- InScCl₆ (space group C2, monoclinic): RS-DDH calculated band gap 6.05 eV
- Ta₃N₅ (space group Cmcm, orthorhombic), -3% uniaxial strain along [001]: r²SCAN calculated band gap 1.60 eV
- Ti3Pt4 (space group I4/mmm): HSE06 calculated band gap 0.00 eV
- Ba₄SrO₅ (space group I4/m, tetragonal): SCAN+rVV10 calculated band gap 2.43 eV
- MgGa2Se4 (space group P-42m), on the lattice of MgIn2Se4: TPSSh calculated band gap 1.56 eV; vs measured: unstrained MgGa2Se4 (defect chalcopyrite-like, tetragonal, I-4): band gap = 2.96 eV (powder, 300 K, UV-Vis-NIR diffuse reflectance)
- LiCaBN₂ (space group I4̄m2, tetragonal): TASK calculated band gap 4.66 eV
- VNi₄Si₅ (space group P3m1, trigonal), on the lattice of VPt4Si5: HSE06 calculated band gap 0.00 eV
- CrHfCN (space group Imma, orthorhombic): HSE12s calculated band gap 0.00 eV
- CaLaAl₄ (space group F4̄3m, cubic): r²SCAN calculated band gap 0.00 eV
- Be2CdHgSe4 (space group I-42m): HSE06 calculated band gap 1.99 eV
- Na3ClBr2 (space group P-3m1): SCAN+rVV10 calculated band gap 5.11 eV
- Gd₂InO₂ (space group I4/mmm, tetragonal): MVS calculated band gap 0.00 eV
- Ru₅Pt₂Ni (space group R3̄m, rhombohedral): PBEsol calculated band gap 0.00 eV
- Cu₃Sn (space group P6₃/mmc, hexagonal), -1.2% biaxial strain in the (11-20) plane: r²SCAN calculated band gap 0.00 eV; vs measured: unstrained Cu3Sn (Cmcm): band gap = 0 eV (metallic, no gap)
- Zr₂Sn (space group P4/nmm, tetragonal), on the lattice of Zr2Ge: TM calculated band gap 0.00 eV
- TaNbSn₄ (space group I422, tetragonal), +4.5% biaxial strain in the (110) plane, other dimensions held: HSE06 calculated band gap 0.00 eV